First-principles data

HfSn$_2$SSe$_5$ in P3m1 by HSE06 hybrid DFT (remark: doubtful: it includes the strain energy of another functional's geometry) → ΔH$_f$ -0.80 eV per atom
ordered Cd$_{0.5}$Hg$_{0.5}$Se in R3m by optPBE-vdW → cell volume per atom 30.7 Å³ per atom
Al$_2$Co in Fm-3m by MACE-MPA-0 (machine-learned potential) → incompressibility 109 GPa
SrNiGe3 in I4mm by r2SCAN+rVV10 → theoretical E$_{gap}$ 0.00 eV
Sn$_2$Au$_3$Ni$_6$Pd in P-3m1 by GGA-PBEsol → cell volume per atom 13.8 Å³ per atom
BiAlO$_3$ in C2/m, on the lattice of ScBiO3 by HSE06 hybrid DFT → theoretical min. direct gap 4.674 eV, reciprocal of the direction-averaged inverse hole effective mass 1.997 m_e
C$_3$H$_6$S in P2$_1$/c, at 3 GPa by rVV10 (remark: doubtful) → reciprocal of the direction-averaged inverse hole effective mass 2.047 m_e
FeBa$_2$F$_6$ in I4/mmm by SevenNet-0 (machine-learned potential) → stiffness matrix element C44 11.24 GPa, Poisson's ratio (Hill) 0.359, polycrystalline longitudinal sound velocity 3.630 km/s, isotropic aggregate V$_S$ 1.703 km/s, θ$_D$ from the mean sound velocity 224.8 K
K2NiF4-type distrontium titanate, +1% biaxial strain in the (001) plane by CHGNet 0.3.0 (machine-learned potential) → E(ε) − E(0) 1.730 meV/atom, average of the two in-plane principal stresses (tension taken as positive) 1.927 GPa
PdZrSi$_3$ in P2/m by HSE06 hybrid DFT → cell volume per atom 16.3 Å³ per atom
Ge2Si in I4/mmm, started as MoSi2 type by HSE06 hybrid DFT → theoretical E$_{gap}$ 0.00 eV
Rh$_3$TiZr$_2$ in Immm, +4.5% uniaxial strain along [001], other dimensions held by r2SCAN meta-GGA → mean nearest-neighbor separation 2.689 angstrom, minimum first-shell distance around Ti 2.649 angstrom, longest Ti bond length in the first coordination shell 2.693 angstrom
Al$_3$Ni$_3$RuTi in Amm2, +1.6% uniaxial strain along [100], other dimensions held by r2SCAN meta-GGA → D(E) averaged from about 0.2 eV below to about 0.2 eV above E$_F$ 0.606 states/eV per atom, E(ε) − E(0) 2.938 meV/atom, axial stress under uniaxial loading (tensile positive) 5.045 GPa
Y2BiSbO6 in R3 by PET-OMAD-S+D3(BJ) (machine-learned potential) → cell volume per atom 14.7 Å³ per atom
Sn2Si11C in Imm2 by PET-OMat-S (machine-learned potential) (remark: without LO-TO splitting) → highest optical phonon frequency at Γ 515 cm-1
Al$_2$ZnGeN$_4$ in I-42m by HSE06 hybrid DFT → theoretical E$_{gap}$ 4.28 eV
HNiO2 in Pmn21 by RPA@r2SCAN → ΔH$_f$ -0.90 eV per atom [measured: HNiO2 (phase not stated): formation enthalpy = -391.2 kJ/mol (298 K)]
Zn$_5$CuO$_6$ in P3m1 by GGA-PBEsol (remark: doubtful: the cell isn't fully relaxed) → total magnetic moment per atom 0.04 μ_B/atom
RuCo$_2$Ir$_{12}$ in I4/m by MS0 → total magnetic moment per atom 0.26 μ_B/atom
NiCa$_2$N$_2$ in I4/mmm, +2.4% shear strain between [001] and [110] by HSEsol → theoretical E$_{gap}$ 2.35 eV
Zr$_8$SiC$_3$ in R-3m, at 12 GPa by MS2 → D(E) averaged from about 0.4 eV below to about 0.4 eV above E$_F$ 0.530 states/eV per atom
Pt$_3$VSe$_4$Te$_4$ in P3m1, spins ferromagnetic by rVV10 → total magnetic moment per atom 0.13 μ_B/atom
potassium monouranate in I4/mmm, +2% biaxial strain in the (100) plane by DSH → theoretical E$_{gap}$ 6.22 eV
rhombohedral CsRuO3 in R-3m by GGA-PBEsol → ΔH$_f$ -1.29 eV per atom
Rb2LiPF6 in Fm-3m by PET-MAD-S 1.6+D3(BJ) (machine-learned potential) → ΔH$_f$ -2.69 eV per atom
MnLa$_2$CdO$_6$ in R3, R3 order with 57% unlike pairs by HISS → theoretical E$_{gap}$ 4.17 eV
BBr3 in P63/m, at 8 GPa by HSE06+D3 → a 5.843 angstrom, length of lattice vector c 5.899 angstrom, theoretical density 4.771 g/cm³, mean nearest-neighbor separation 1.871 angstrom, average distance from the Br site to the atoms in its nearest-neighbour shell 1.871 angstrom [measured: BBr3 (hexagonal, P63/m) at ambient pressure: density = 3.41 g/cm³ (calculated from unit cell)]
dinickel silicide in Pnma by HSE06 hybrid DFT → cell volume per atom 10.7 Å³ per atom [measured: volume = 10.92 Å³/atom (diffraction)]
sodium dichromate(VI) in C2/m by r2SCAN meta-GGA → theoretical density 2.702 g/cm³, mean nearest-neighbor separation 1.771 angstrom, a 7.357 angstrom, lattice constant b 9.174 angstrom, length of lattice vector c 4.883 angstrom, β (conventional cell) 102.3 ° [measured: Na2Cr2O7 (P-1): density = 2.52 g/cm³ (286 K)]
AgScSi in P-62m by GGA-PBEsol → theoretical E$_{gap}$ 0.00 eV
gamma-trigermanium tetranitride, -2.4% biaxial strain in the (110) plane by r2SCAN50 → theoretical min. direct gap 6.342 eV, median optical transition energy E$_{med}$ 12.98 eV
Zn$_2$PtMn in P4/mmm, at 2.5 GPa by optB88-vdW → theoretical E$_{gap}$ 0.00 eV